According to r2SCAN, monoclinic NaAsS2 (space group P21/c, No. 14) has a V/N of 24 A^3/atom. In experiments on it, the volume is 23.00 Å³/atom (diffraction).

According to r2SCAN+U, ilmenite TiNiO3 (space group R-3, No. 148) (remark: without LO-TO splitting) has an ω_max(Γ) of 706 cm⁻¹. Experiment gives TiNiO3 (R-3) a highest zone-centre phonon of 705 cm⁻¹ (powder, Raman spectroscopy).

At the BEEF-vdW level, SrCu2O2 (space group I41/amd) shows a lattice parameter a of 5.606 angstrom and a lattice parameter c of 9.892 angstrom. As measured, it has a = 5.469, c = 9.826 Å (powder).

According to rev-vdW-DF2, half-Heusler CdLiP has a ΔE_f of -0.5 eV atom⁻¹.

At the PBE+D3 level, pyrite-type RhSe2 shows a net spin moment of 0.0 μB/atom.

According to revTPSS, Ruddlesden-Popper TiSr2O4 has a lattice parameter a of 3.898 angstrom and a lattice parameter c of 12.596 angstrom. In the lab, it shows a = 3.879, c = 12.593 Å (tetragonal layered perovskite, powder, from SrCO3 + TiO2, annealed 1100 C, X-ray diffraction).

According to r2SCAN, chalcopyrite ZnGeAs2 has a theoretical minimum vertical gap between the valence and conduction bands of 0.56 eV. As measured, ZnGeAs2 (I-42d) has a band gap of 1.15 eV (chalcopyrite, 300 K).

At the r2SCANh level, CsTmZnTe3 (space group Cmcm) (on the r2SCAN+rVV10 structure) (remark: 4f levels left out) shows a theoretical minimum vertical gap between the valence and conduction bands of 2.24 eV.